AgGaP2Se5S in P1
functional: rVV10
remark: without LO-TO splitting
highest phonon wavenumber at q = 0 (without LO–TO splitting): 491 cm-1

Mg2HgZn2Se5 in I-4m2, P = 0.5 GPa
functional: LDA+U
average volume per atom: 24.0 Å^3/atom

Pd9AlIn2 in Immm, (001) in-plane biaxial strain of +2.4%, no out-of-plane cell relaxation
functional: HSEsol
theoretical electronic band gap: 0.00 eV

K3AgAu2Cl6 in C2/m
functional: r2SCAN
E_form: -1.28 eV/atom

V3ZrS5Te3 in P3m1
functional: rVV10
average volume per atom: 22.3 Å^3/atom

ZnSiSb2 in I-42d, (100) in-plane biaxial strain of +1%, no out-of-plane cell relaxation
functional: PBEsol+D3(BJ)
theoretical electronic band gap: 0.40 eV

W2P in I4/mcm
functional: PET-OMat-S (machine-learned potential)
lowest optical phonon frequency at Γ (imaginary shown as negative): 85.21 cm-1

rhombohedral Ba2BiSbO6, fixed Sr2BiSbO6 cell
functional: r2SCAN
remark: without LO-TO splitting
highest phonon wavenumber at q = 0 (without LO–TO splitting): 740 cm-1

Rb2MnI5Br in I4mm
functional: r2SCAN
E_form: -1.24 eV/atom

TiPdGe in F-43m
functional: rSCAN
lowest optical phonon frequency at Γ (imaginary shown as negative): 204.6 cm-1

Cd3Hg3Se2Te4 in Cm, +2.4% uniaxial deformation along [010], cell otherwise fixed
functional: PBEsol
lowest optical phonon frequency at Γ (imaginary shown as negative): 21.22 cm-1

scheelite-type LuAsO4, fixed LuVO4 cell
functional: PBEsol
lowest optical phonon frequency at Γ (imaginary shown as negative): 117.1 cm-1
mean high-frequency relative permittivity: 4.167
mean long-wavelength refractive index: 2.041
birefringence (ne − no): -0.052

Ga2Te5 in I4/m, +1.2% shear, axes [001] and [110]
functional: PBEsol
remark: doubtful
mean high-frequency relative permittivity: 17.17
mean long-wavelength refractive index: 4.144

HfZr2Ru3 in P4/mmm, -4.5% uniaxial strain parallel to [001]
functional: HSE06
theoretical electronic band gap: 0.00 eV

FeCu3Si6N6 in P-31m
functional: r2SCAN
density: 2.544 g/cm^3
avg. NN distance rNN: 1.636 Å
lattice parameter a: 6.613 Å
cell length c: 8.601 Å
mean distance between the Si site and its first-shell neighbors: 1.561 Å

EuGe2-type BaSi2, +1.5% isotropic strain within the (10-10) plane
functional: r2SCAN
density of states within about 0.2 eV of the Fermi energy: 0.266 states/eV per atom
mean Fermi velocity ⟨vF⟩: 5.582 10⁵ m/s
strain energy: 3.237 meV/atom
mean in-plane stress σ∥ (positive = tensile): 1.427 GPa

Rh4As4SO3 in Cm
functional: PBEsol
harmonic mean of the directional hole effective masses: 0.694 m_0
G_VRH: 64.97 GPa
isotropic Young's modulus in the Voigt–Reuss–Hill (VRH) scheme: 171.1 GPa
ν (Hill average): 0.316
longitudinal wave velocity of the polycrystalline aggregate: 5.617 km/s

Sr2SeF2 in I4/mmm
functional: ωB97X
average volume per atom: 21.0 Å^3/atom

Zr2N in P42/mnm
functional: PBEsol
c-axis resistivity–mean free path product: 8.463 10⁻¹⁶ Ω m²

wurtzite BeS in P63mc
functional: HSE06
average volume per atom: 14.3 Å^3/atom

SrH2PbO2BrCl in Cm, +3% uniaxial deformation along [100], cell otherwise fixed
functional: r2SCANh
theoretical electronic band gap: 4.36 eV

Mg2SiGeSb4 in I-4
functional: PET-OMat-S (machine-learned potential)
E_form: -0.04 eV/atom

SrHgIn2Ge in I4mm
functional: rev-vdW-DF2
average volume per atom: 27.0 Å^3/atom

BP in P-6m2, -2% uniaxial strain parallel to [1-100]
functional: GFN1-xTB (tight binding)
average volume per atom: 15.7 Å^3/atom
experimental value: unstrained BP (F-43m): volume = 11.68 Å³/atom (diffraction)